Simulation summary

Q: What does PBEsol give for orthorhombic Ga5AlP6 (Pmm2)?
A: The lowest ω_opt(Γ) (< 0 if imaginary) is 71.44 cm^-1, the orientationally averaged electronic relative permittivity εr,∞ is 10.21 and the directionally averaged long-wavelength refractive index is 3.195.

Q: What does r²SCAN give for Sn2GeSi5 (P3m1) (-0.8% biaxial strain in the (0001) plane) (remark: without LO-TO splitting)?
A: The highest phonon wavenumber at q = 0 (without LO–TO splitting) is 462 cm^-1.

Task: estimate the PBEsol result for orthorhombic Ag2SnS2Se (Cmc21).
Answer: formation energy per atom -0.23 eV per atom

Task: estimate the r²SCAN result for trigonal Pt2AgGa2 (P-3m1).
Answer: lowest ω_opt(Γ) (< 0 if imaginary) 69.56 cm^-1

Task: estimate the r2SCAN+rVV10 result for orthorhombic FeNi5 (Cmmm) (on the lattice of PdNi5).
Answer: magnetic moment 1.12 μB/atom

Task: estimate the evGW@r2SCAN result for rhombohedral Cs3Rb2LiSb2 (R-3m).
Answer: calculated band gap 2.11 eV

Task: estimate the PBEsol result for VNb5 (Cmmm) (at 7.5 GPa).
Answer: lowest ω_opt(Γ) (< 0 if imaginary) 120.6 cm^-1

Task: estimate the PBEsol result for monoclinic Sn5GeSi4C2 (Cm) (+2% biaxial strain in the (001) plane, other dimensions held).
Answer: E_strain 9.993 meV atom⁻¹ and half-trace of the in-plane stress tensor (compression negative) 3.545 GPa

Q: What does HSE06 give for stannite-type Cu2ZnSiTe4?
A: The calculated minimum direct band gap is 1.117 eV.
In the lab, it shows a band gap of 1.47 eV (tetragonal).

Task: estimate the PET-MAD-S 1.6 (machine-learned potential) result for tetragonal ordered Ga0.2Al0.8P (I-4).
Answer: bulk modulus B 80 GPa

Q: What does PBEsol give for Ti6In2N (P4/mmm)?
A: The lowest ω_opt(Γ) (< 0 if imaginary) is 120.5 cm^-1, the phonon-induced electrical resistivity parallel to the basal plane at 300 K is 113.6 μΩ cm, the phonon contribution to the c-axis resistivity at 300 K is 147.7 μΩ cm, the λe-ph is 0.638 and the electron mean free path at 300 K is 1.642 nm.

Task: estimate the LDA result for LaScCu2 (P4/mmm).
Answer: calculated band gap 0.00 eV

Task: estimate the PBEsol result for CsIrSe2 (R3m).
Answer: atomic volume 24.9 Å³ per atom

Task: estimate the r2SCAN+D3(BJ) result for RhPt (I41/amd).
Answer: atomic volume 14.3 Å³ per atom

Q: What does HISS give for cubic TiMnCoSn (F-43m) (+3% biaxial strain in the (001) plane) (remark: doubtful)?
A: The calculated minimum direct band gap is 1.677 eV.

Task: estimate the HSE06 result for tetragonal BSi2P (I-42d).
Answer: calculated minimum direct band gap 0.972 eV

Q: What does HSE06 give for orthorhombic ordered Mg0.25Zn0.75F2 (Immm)?
A: The conduction-band effective mass is 0.48 m_0.

Task: estimate the r²SCAN result for hexagonal ScMg3 (P63/mmc).
Answer: DOS within ~0.2 eV of EF 0.865 states/eV per atom

Task: estimate the HSE06 result for monoclinic Y2HfZn3 (C2/m).
Answer: calculated band gap 0.00 eV

Q: What does PBEsol+D3 give for HgSb2Se2Cl2 (C2/m)?
A: The conduction-band effective mass is 0.19 m_0.

Q: What does PBEsol give for tetragonal SrCa2AuN (P4/mmm)?
A: The bulk modulus B is 54 GPa.

Q: What does r2SCAN0 give for monoclinic BiPSe2I2 (Pm)?
A: The calculated minimum direct band gap is 2.333 eV.

Q: What does r2SCAN+rVV10 give for Pt3SSe2Te3 (P3m1) (+2% uniaxial strain along [1-100]) (remark: doubtful)?
A: The DOS within ~0.2 eV of EF is 0.297 states/eV per atom.

Task: estimate the PET-OMAD-S+D3(BJ) (machine-learned potential) result for orthorhombic HfO2 (Pca21).
Answer: atomic volume 10.8 Å³ per atom
As measured, HfO2 (P21/c) has a volume of 11.53 Å³/atom (diffraction).